CuTe2Ti6 in P-62m; SevenNet-0 (machine-learned potential); volume 17.9 Å³/atom
AlLuO8Ta2 in P2; MACE-MPA-0 (machine-learned potential); volume 11.6 Å³/atom
RhPd4 in R-3m; DFT (PBEsol); volume 14.3 Å³/atom
PuZn2 in Fd-3m; DFT (PBEsol); volume 17.7 Å³/atom; vs observed: volume = 19.47 Å³/atom (diffraction)
Al2As2Sr in P6_3/mmc; MACE-MPA-0 (machine-learned potential); volume 24.9 Å³/atom
CuPt6Ta in P4/mmm; r2SCAN meta-GGA; volume 15.1 Å³/atom
Ag2HgGeTe4 in I-42m; DFT (PBEsol); volume 31.3 Å³/atom
Ga2NiSc in Cmcm; HSE06 hybrid DFT; volume 15.4 Å³/atom; vs observed: volume = 15.59 Å³/atom (diffraction)
Al2NaO6Ta in R-3; PBEsol0; volume 10.7 Å³/atom
AuSb2Sn in I-42d; r2SCAN meta-GGA; volume 32.4 Å³/atom
CdZn4SeTe4 in Imm2; DFT (PBEsol); volume 27.9 Å³/atom
Al2Ca3Si2 in Immm; PET-OMat-S (machine-learned potential); volume 24.6 Å³/atom; vs observed: volume = 23.85 Å³/atom (diffraction)
Au6Bi3In2Sb in Pm; PET-OMat-S (machine-learned potential); volume 25.0 Å³/atom
Ga4PAs2Sb in I-4; r2SCAN meta-GGA; volume 23.5 Å³/atom
ordered CdS0.2Se0.8 in I-4; r2SCAN meta-GGA; volume 28.1 Å³/atom
FeRh4AuGa2 in P4/mmm; PET-OMat-S (machine-learned potential) (remark: doubtful: it relaxed to a cell whose proportions differ from the given one's by over 8%); volume 14.4 Å³/atom